Calculated properties

[r2SCAN meta-GGA] monoclinic CdMgTeS (Cm): V/N = 29 A^3/atom
[rigid-ion Morse (force field)] hexagonal ordered Mg₀.₇₅Zn₀.₂₅O (P6̄m2): V/N = 11 A^3/atom
[MS2] cubic AuCa₂Sb (Fm3̄m): V/N = 26 A^3/atom
[DFT (PBEsol)] La2AlInO6 (R-3): V/N = 12 A^3/atom
[DFT-LDA] LaFBr2 (P63/mmc): V/N = 25 A^3/atom
[r2SCAN meta-GGA] Zn2SnSiSbP3 (P1): V/N = 23 A^3/atom
[HSE12] tetragonal Pd₃NiIr₄Si₄ (I4̄2m): V/N = 14 A^3/atom
[PET-OMat-S (machine-learned potential)] trigonal SnCa₂Se₃ (P3̄m1): V/N = 27 A^3/atom
[SOGGA11] monoclinic Ga₃TlSr₂P₄ (Cm): V/N = 24 A^3/atom
[r2SCAN+D3(BJ)-ATM] BaZnLa2O5 (Immm): V/N = 16 A^3/atom [expt.: BaZnLa2O5 (I4/mcm): volume 15.37 Å³/atom (diffraction)]
[BEEF-vdW] GaAlWO6 (P-31c): V/N = 10 A^3/atom
[HSE06 hybrid DFT] ZnSc2InN (P4/mmm): V/N = 17 A^3/atom
[PET-MAD-S 1.6 (machine-learned potential)] Al3B2As5 (I-4m2): V/N = 19 A^3/atom
[DFT (PBEsol)] trigonal VW₃NbC₅ (P3m1): V/N = 10 A^3/atom
[AM05] CaRhNiGa2 (I-4m2): V/N = 17 A^3/atom
[r2SCAN meta-GGA] orthorhombic Fe₄Y₂Si₃Ge (Amm2), (001)-plane biaxial strain: +1.2%: V/N = 15 A^3/atom
[OFR2] tetragonal CuNi₂Zr (P4/mmm): V/N = 13 A^3/atom
[r2SCAN meta-GGA] monoclinic V₂CaO₆ (C2/m), (001)-plane biaxial strain: -3% (remark: doubtful: two programs disagree under PBEsol): V/N = 14 A^3/atom
[HSE06 hybrid DFT] tetragonal AlPd₂Zr₂Sb (I4̄2d): V/N = 20 A^3/atom
[mBEEF] tetragonal Bi₂O₂Se (I4/mmm), pressure: 10 GPa: V/N = 17 A^3/atom [expt.: Bi2O2Se (I4/mmm) at ambient pressure: volume 18.49 Å³/atom (diffraction)]
[PET-MAD-S 1.6 (machine-learned potential)] rhombohedral Sc₃InO₆ (R3̄): V/N = 13 A^3/atom
[SCAN+rVV10] hexagonal Ir₂B₃ (P6₃/mmc): V/N = 10 A^3/atom
[HISS] orthorhombic Sn₈AgNi (C222): V/N = 24 A^3/atom
[DFT-LDA] orthorhombic Ni₅Mo (Cmmm), pressure: 8 GPa: V/N = 11 A^3/atom
[DFT (PBEsol)] tetragonal TiLaAs (P4/nmm): V/N = 22 A^3/atom
[DFT (PBEsol)] monoclinic Y₄MgSe₇ (Cm), +1% [010] uniaxial strain: V/N = 24 A^3/atom
[DFT-LDA] tetragonal Al₂CS (I4̄2d): V/N = 15 A^3/atom
[r2SCAN+rVV10] rhombohedral ReWTe₄ (R3m): V/N = 26 A^3/atom
[r2SCAN meta-GGA] MgSiPBi (I212121): V/N = 26 A^3/atom
[r2SCAN meta-GGA] orthorhombic AgYSrS₂Se (Cmcm): V/N = 24 A^3/atom
[r2SCAN-L] W5Mo (P4/mmm): V/N = 16 A^3/atom
[DFT (PBEsol)] trigonal PbGe (P3m1): V/N = 29 A^3/atom